First-principles data

YSH (P63/mmc) by DFT-LDA (remark: without LO-TO splitting) => top optical phonon 1260 cm⁻¹
Au₇Cu (Fm3̄m, #225) by vdW-DF3-opt1 (remark: without LO-TO splitting) => top optical phonon 166 cm⁻¹
Ti4GaIn (P-6m2) by PET-MAD-S 1.6 (machine-learned potential) (remark: without LO-TO splitting) => top optical phonon 280 cm⁻¹
InGa2AlSb4 (R3m) by DFT (PBEsol) (remark: without LO-TO splitting) => top optical phonon 314 cm⁻¹
BiGaGe₂Te₅ (Cm, #8) by r2SCAN meta-GGA (remark: without LO-TO splitting) => top optical phonon 203 cm⁻¹
Ag₂Ga₂S₃Te (C2, #5) by r2SCAN meta-GGA (remark: without LO-TO splitting) => top optical phonon 343 cm⁻¹
Br₆Cs₂MnPb (P3̄m1, #164) by DFT (PBEsol) (remark: without LO-TO splitting) => top optical phonon 179 cm⁻¹
Br₃CdCl₃RbSb (P1, #1) by PET-OMAD-S (machine-learned potential) (remark: without LO-TO splitting) => top optical phonon 223 cm⁻¹
AgHg₂S₂Se₂Tl (Cm, #8) by r2SCAN meta-GGA (remark: without LO-TO splitting) => top optical phonon 255 cm⁻¹
Ga₂O₆Zn₃ (R3m, #160) by PET-OMat-S (machine-learned potential) (remark: without LO-TO splitting) => top optical phonon 621 cm⁻¹
epsilon1-tricopper germanide, (001)-plane biaxial strain: +1.5%, cell clamped out of plane by r2SCAN meta-GGA (remark: without LO-TO splitting) => top optical phonon 220 cm⁻¹
Cl₂FRb (P4/mmm, #123) by PET-MAD-S 1.6 (machine-learned potential) (remark: without LO-TO splitting) => top optical phonon 470 cm⁻¹
S₂Se₂Sn₅Te (R3m, #160), +2.4% equibiaxial strain in (101̄0) by PET-OMat-S (machine-learned potential) (remark: without LO-TO splitting) => top optical phonon 212 cm⁻¹
CaF₆Re (R3̄, #148) by r2SCAN meta-GGA (remark: without LO-TO splitting) => top optical phonon 650 cm⁻¹
AlB2-type titanium diboride, -1.5% uniaxial strain parallel to [112̄0] by CHGNet 0.3.0 (machine-learned potential) (remark: without LO-TO splitting) => top optical phonon 779 cm⁻¹
Si₂Ta₂Zr (P4/mbm, #127) by PET-OMAD-S (machine-learned potential) (remark: without LO-TO splitting) => top optical phonon 454 cm⁻¹
Ca₂HgNP (P4/mmm, #123) by DFT (PBEsol) (remark: without LO-TO splitting) => top optical phonon 573 cm⁻¹
Mg3Y6Cu2Ni (Cmmm), -0.5% biaxial strain in the (010) plane by DFT (PBEsol) (remark: without LO-TO splitting) => top optical phonon 224 cm⁻¹
Be₃CdTe₄ (Pmm2, #25) by DFT (PBEsol) (remark: without LO-TO splitting) => top optical phonon 505 cm⁻¹
Al₃As₈In₅ (Cm, #8) by r2SCAN meta-GGA (remark: without LO-TO splitting) => top optical phonon 355 cm⁻¹
SbVZr (I4/mmm, #139) by HSEsol+SOC (remark: without LO-TO splitting) => top optical phonon 305 cm⁻¹
AlGa₆Sb₇ (I4̄m2, #119) by PET-OMat-S (machine-learned potential) (remark: without LO-TO splitting) => top optical phonon 324 cm⁻¹
monochlorogermane (Cmc2₁, #36), at p = 6 GPa by DFT-LDA (remark: without LO-TO splitting) => top optical phonon 2201 cm⁻¹
zinc silicon diarsenide (R3m, #160), -2% equibiaxial strain in (112̄0) by r2SCAN meta-GGA (remark: without LO-TO splitting) => top optical phonon 450 cm⁻¹
MnCoTe (F-43m) by DFT (PBEsol) (remark: without LO-TO splitting) => top optical phonon 253 cm⁻¹
Zr3Mo (Immm) by DFT (PBEsol) (remark: without LO-TO splitting) => top optical phonon 194 cm⁻¹
As₂Ga₅P₃ (R3m, #160) by DFT (PBEsol) (remark: without LO-TO splitting) => top optical phonon 373 cm⁻¹
anticotunnite dilithium oxide, -2.4% equibiaxial strain in (001) by r2SCAN meta-GGA (remark: without LO-TO splitting) => top optical phonon 703 cm⁻¹ [experimental value: unstrained Li2O (antifluorite, Fm-3m): highest zone-centre phonon 520 cm⁻¹ (powder, Raman spectroscopy)]
PdPt₃Zn₄ (P4/mmm, #123) by DFT (PBEsol) (remark: without LO-TO splitting) => top optical phonon 221 cm⁻¹
BLi₂S₄Sc (I4̄, #82) by r2SCAN meta-GGA (remark: without LO-TO splitting) => top optical phonon 583 cm⁻¹
Ga₂NP (P4̄m2, #115) by r2SCAN meta-GGA (remark: without LO-TO splitting) => top optical phonon 507 cm⁻¹
Ba₂La₂O₅ (C2/m, #12), same cell size and shape as Ba₂Y₂O₅ by r2SCAN meta-GGA (remark: without LO-TO splitting) => top optical phonon 556 cm⁻¹